Fe<sub>2</sub>CoPtNi<sub>2</sub> (P4mm), -0.8% biaxial strain in the (110) plane by PBEsol → net magnetic moment 1.4 μB/atom
BaAg<sub>2</sub>Al (R-3m), on the lattice of BaCu2Al by r2SCAN → density of states within about 0.2 eV of the Fermi level 0.463 states/eV per atom, mean Fermi velocity 6.721 10⁵ m/s, Drude plasma energy (mean over directions) 5.667 eV, Drude plasma energy (in the basal plane) 6.652 eV, Drude plasma energy (along c) 2.798 eV, resistivity times mean free path, ρλ (mean over directions) 13.41 10⁻¹⁶ Ω m²
HfTiGe<sub>2</sub> (R-3m) by PBEsol → phonon-limited resistivity at 300 K 43 μΩ cm
LuCu<sub>4</sub>Ga (Cmmm) by PBEsol (remark: without LO-TO splitting) → highest zone-center phonon frequency 297 cm-1
Mg<sub>2</sub>Ni<sub>3</sub>As (R-3m) by LDA → density of states within about 0.2 eV of the Fermi level 0.531 states/eV per atom
BaPbSe<sub>2</sub> (R-3m) by PBEsol → bulk modulus 47 GPa
Ba3P2O8 (R-3m), +4.5% shear strain between [1-100] and [11-20] by r2SCAN → energy relative to the unstrained cell 3.151 meV/atom, shear stress 1.526 GPa
SrMgAg (P4/nmm), on the lattice of SrMgZn by PBEsol → resistivity times mean free path, ρλ (along c) 21.71 10⁻¹⁶ Ω m²
SO<sub>2</sub> (sulfurous anhydride) (P2<sub>1</sub>) by HSE06+D3 → longest distance from O to its first shell of neighbours 1.423 Å
ZnAu (R-3m), 4 + 4 superlattice by PBEsol → volume 16 Å³/atom; vs experiment: ZnAu (Pm-3m): volume = 15.48 Å³/atom (diffraction)
Mg<sub>3</sub>Y<sub>3</sub>CuSi<sub>2</sub> (P-62m) by PBEsol → bulk modulus 75 GPa
Ca<sub>3</sub>YSc<sub>2</sub>Pt<sub>6</sub> (C2) by r2SCAN → mean distance from Y to its 7 nearest neighbours 2.979 Å, mean distance from Sc to its 7 nearest neighbours 2.895 Å
SnSb<sub>2</sub>O<sub>6</sub> (C2/c) by HSE06 → volume 13 Å³/atom
YIr<sub>2</sub>Sn (I4/mmm) by r2SCAN → density of states within about 0.2 eV of the Fermi level 0.220 states/eV per atom, mean Fermi velocity 9.059 10⁵ m/s
Rb<sub>3</sub>TeF (Pm-3m) by AM05 → volume 34 Å³/atom
Cs4TlI4Cl (I4) by PET-OMAD-S (machine-learned potential) → lowest optical phonon at the zone centre (negative if imaginary) 18.84 cm⁻¹